Calculated properties

When Mn3AsCl2Br (space group Pm) ((010) in-plane biaxial strain of -1.5%) is calculated with PBEsol, the calculated energy gap is 0.00 eV.
When hcp Cu (space group P63/mmc) is calculated with PBEsol, the near-Fermi-level density of states (DOS, window half-width ≈ 0.2 eV) is 0.321 states/eV per atom, the Fermi velocity averaged over the Fermi surface is 9.990 10⁵ m/s, the Voigt–Reuss–Hill shear modulus is 57.64 GPa, the Hill-averaged Young's modulus is 154.8 GPa, the c11 is 246.2 GPa and the c12 is 141.4 GPa. When Cu (Fm-3m) is measured, the Young's modulus is 124 GPa (bulk). When Cu (fcc, Fm-3m) is measured, the shear modulus is 48 GPa.
When Ga2ZnMgBa (space group I-4m2) is calculated with MS-PBEl, the near-Fermi-level density of states (DOS, window half-width ≈ 0.4 eV) is 0.467 states/eV per atom.
We ran PET-MAD-S 1.6 (machine-learned potential) on Ti2GeN (space group R-3m) and found that its ΔE_f is -1.29 eV atom⁻¹.
When CoSe2 (space group C2/m) is calculated with r2SCAN, the d_min(Se–first shell) is 2.332 Å and the maximum first-shell bond length around selenium is 2.579 Å.
When CaZrO3 (calcium zirconate) (space group I4/mcm) is calculated with PBEsol, the electron band mass is 0.87 m_0.
We ran r²SCAN+D3(BJ)-ATM on C18H18Br2N2O2 (space group P-1) (pressure: 2 GPa) and found that its cell volume per atom is 9.0 Å3/atom. Experiment gives C18H18Br2N2O2 (P-1) at ambient pressure a volume of 10.70 Å³/atom (296 K, diffraction).
When Li2MoS4 (space group I-42m) is calculated with DD-RSH-CAM, the calculated energy gap is 2.81 eV.
When Mn3As (space group Pm-3n) is calculated with HISS, the calculated energy gap is 0.00 eV.
We ran PET-MAD-S 1.6 (machine-learned potential) on AlAgClBr3 (space group P1) and found that its B_0 is 8 GPa.
When RuFeIr4 (space group Pmmm) is calculated with SevenNet-0 (machine-learned potential), the Voigt–Reuss–Hill shear modulus is 57.56 GPa, the Hill-averaged Young's modulus is 161.7 GPa, the VRH Poisson's ratio is 0.405, the polycrystalline longitudinal sound velocity is 4.419 km s⁻¹, the polycrystalline transverse sound velocity is 1.767 km s⁻¹ and the Θ_D (elastic) is 247.8 K.
We ran HSE06 on NiFeF6 (space group R-3) (in the unit cell of FePdF6) (remark: doubtful: the run may have ended in a false, metastable or unconverged electronic or spin state) and found that its calculated energy gap is 0.00 eV.
We ran LDA on SnSiAs2 (space group I-42d) and found that its cell volume per atom is 23.2 Å3/atom.
When ReLi2Cl6 (space group P-31m) (in the unit cell of Li2ReBr6) is calculated with r2SCAN, the total magnetic moment per atom is 0.33 μ_B/atom.
We ran HSE06 on ordered In2Se0.5S0.5 (space group Amm2) ((001) in-plane biaxial strain of +0.5%) and found that its calculated energy gap is 0.00 eV.
When Sn2Co3Sb (space group P4/mmm) is calculated with PBEsol (remark: doubtful), the optical constant n at 589 nm is 2.710.